Task: estimate the TM result for KGdTe2 [R-3m, no. 166].
Answer: largest single-site spin moment (m_max) 6.759 Bohr magnetons

Task: estimate the HSE06 result for Cu4As6N12O [I-43m, no. 217].
Answer: largest single-site spin moment (m_max) 0.544 Bohr magnetons

Task: estimate the HSE06 result for MnN2Se2 [C2/m, no. 12] (up-up-down spin configuration).
Answer: largest single-site spin moment (m_max) 3.606 Bohr magnetons

Q: What does LDA give for BaSrYFeO6 [F-43m, no. 216]?
A: The largest single-site spin moment (m_max) is 2.168 Bohr magnetons.

Q: What does Hartree-Fock give for NiGeO3 [R32, no. 155] (R32 ordering, 88% unlike pairs) (remark: not the ground state)?
A: The largest single-site spin moment (m_max) is 1.890 Bohr magnetons.

Task: estimate the HSE06 result for wolframite-type FeVO4 [P2/c].
Answer: largest single-site spin moment (m_max) 4.195 Bohr magnetons
When FeVO4 (P-1) is measured, the ordered moment is 4.51 μB (for Fe, the largest of three sites, along the ellipse's major axis, at 2 K, by neutron diffraction).

Q: What does BLYP give for Fe2S3 [C2/m, no. 12] (remark: doubtful: the result may owe much to the strain of another method's geometry)?
A: The largest single-site spin moment (m_max) is 2.697 Bohr magnetons.

Q: What does r²SCAN give for CaFeOS [Cmc21, no. 36] (cell parameters taken from CaCoOS)?
A: The largest single-site spin moment (m_max) is 3.296 Bohr magnetons.

Q: What does PBEsol give for monoclinic FeNbO4 [P2/c, no. 13] (ε_biax = +2% in the (001) plane)?
A: The largest single-site spin moment (m_max) is 3.966 Bohr magnetons, the E(ε) − E(0) is 7.188 meV per atom and the average in-plane stress (σxx + σyy)/2 (tensile > 0) is 5.418 GPa.

Task: estimate the r2SCAN+rVV10 result for ZrCrSb [Pnma, no. 62] (uniaxial [010] strain of +1.6%).
Answer: largest single-site spin moment (m_max) 3.410 Bohr magnetons, E(ε) − E(0) 1.825 meV per atom and uniaxial stress (tension positive) 1.889 GPa

Q: What does r²SCAN give for CuCl2 [P21/c, no. 14]?
A: The largest single-site spin moment (m_max) is 0.574 Bohr magnetons.
As measured, CuCl2 (C2/m) has an ordered moment of 0.5 μB (for Cu, at 2 K, by neutron diffraction, on a powder).

Task: estimate the r²SCAN result for CsCrSb2S7 [C2, no. 5] (120° spin-spiral state).
Answer: largest single-site spin moment (m_max) 2.763 Bohr magnetons and ΔE relative to the FM-initialised state 0.219 meV per Cr atom